Computed values

We ran PBEsol on hexagonal ordered Si0.5Sn0.5 [P-6m2] (biaxial ε_∥ = +1.5%, (0001) plane) and found that its average volume per atom is 27.4 Å3/atom.
When rhombohedral GeTe is calculated with PBEsol (remark: without LO-TO splitting), the ω_max(Γ) is 119 cm-1. As measured, GeTe (R3m) has a highest zone-centre phonon of 127 cm⁻¹ (rhombohedral ferroelectric, Raman scattering).
When MoTaW2 [P4/mmm] is calculated with PET-OMAD-S (machine-learned potential), the average volume per atom is 16.0 Å3/atom.
When wurtzite GaP [P63mc] is calculated with AM05, the directionally averaged hole effective mass (harmonic mean) is 0.255 m_0. In the lab, GaP (F-43m) shows a hole mass of 0.67 m_e (300 K).
We ran GW (G0W0@PBE) on wurtzite AlN (biaxial ε_∥ = +2.4%, (0001) plane) and found that its calculated minimum direct energy gap is 5.213 eV. In experiments on unstrained AlN (wurtzite, P63mc), the band gap is 6.2 eV (300 K, direct).
We ran LDA on AlB2-type TaB2 and found that its average volume per atom is 8.9 Å3/atom. In the lab, it shows a volume of 8.81 Å³/atom (diffraction).
When cubic Mg4Ag4BiSb3 [P-43m] is calculated with PBEsol, the electronic DOS in a window of about ±0.4 eV centered on the Fermi energy is 0.177 states/eV per atom, the highest zone-center phonon frequency of the computed cell is 199.1 cm-1 and the ΔE_mix vs. F-43m MgAgSb and F-43m MgAgBi is 2.055 meV/atom.
We ran PBEsol on B2 TiRu (+3% (110) biaxial strain, out-of-plane dimension fixed) and found that its frequency of the lowest Γ-point optical mode (negative values denote imaginary frequencies) is 191.2 cm-1, its electron-phonon interaction constant lambda is 0.146 and its average distance an electron travels between collisions at room temperature is 30.06 nm.
We ran PBEsol+D3(BJ) on cubic antiperovskite K3OI (6 GPa) and found that its average volume per atom is 23.2 Å3/atom. When K3OI (Pm-3m) at ambient pressure is measured, the volume is 29.49 Å³/atom (diffraction).
When tetragonal Zn2HgSeTe2 [I-4m2] is calculated with PET-OMAD-S (machine-learned potential), the frequency of the lowest Γ-point optical mode (negative values denote imaginary frequencies) is 29.53 cm-1, the average lattice thermal conductivity at room temperature is 1.423 W/m·K, the κ_L (⊥ c, 300 K) is 1.717 W/m·K and the average κ_L at room temperature (isotopically pure) is 1.438 W/m·K.
We ran PBEsol on trigonal TaNbMo [P3m1] and found that its resistivity ρ at 300 K is 9.7 μΩ·cm.
We ran PBEsol on sphalerite ZnTe (biaxial ε_∥ = -3.6%, (001) plane) and found that its average volume per atom is 27.0 Å3/atom. As measured, unstrained ZnTe (F-43m) has a volume of 28.22 Å³/atom (diffraction).